compound	symmetry	case	theory	result	lab value
tetragonal Ni2 Rh1 W1	I4/mmm	-	PET-OMat-S (machine-learned potential)	Hill-averaged shear modulus GH 98.70 GPa; VRH Young's modulus 260.9 GPa; elastic tensor component C11 336.1 GPa; elastic tensor component C12 232.6 GPa; elastic tensor component C13 183.5 GPa; elastic tensor component C33 329.2 GPa	-
orthorhombic Fe1 Hf3	Cmcm	-	r2SCAN	longest Hf bond length in the first coordination shell 2.594 Å	-
orthorhombic Co2 Fe1 Mn1 Ni4	Pmm2	-4.5% biaxial strain parallel to (001), zero out-of-plane strain	r2SCAN	DOS within ~0.2 eV of EF 0.610 states/eV per atom; spin polarization ratio near the Fermi energy -50.48 %; max. atomic spin moment ms 3.414 Bohr magnetons; strain energy per atom 69.00 meV per atom; half-trace of the in-plane stress tensor (compression negative) -24.99 GPa	-
tetragonal Co4 Mn3 Sn1	P4/mmm	-	r2SCAN	E_form -0.1 eV per atom	-
monoclinic Co1 Ru5 Sn6	C2/m	biaxial ε∥ = +2.4%, (001) plane	PBEsol	DOS within ~0.4 eV of EF 1.093 states/eV per atom; spin polarization ratio near the Fermi energy -22.89 %; max. atomic spin moment ms 1.208 Bohr magnetons; strain energy per atom 10.55 meV per atom; half-trace of the in-plane stress tensor (compression negative) 3.679 GPa	-
hexagonal B2 Mn1	P6/mmm	uniaxial strain ε = +2.4% along [0001]	MACE-MPA-0 (machine-learned potential)	volume per atom 7 A^3/atom	unstrained B2 Mn1 (P6/mmm): volume = 7.92 Å³/atom (diffraction)
tetragonal Fe1 Mn1 Se2	P-4m2	-	r2SCAN+rVV10	magnetic moment 1.0 μB per atom	-
In3Al2P5	C2/m	+2.4% biaxial strain in the (001) plane	LDA	theoretical VBM–CBM gap 0.0 eV	In3Al2P5 (alloy, P63mc): band gap = 2.23 eV (nanostructure, 300 K, photoluminescence)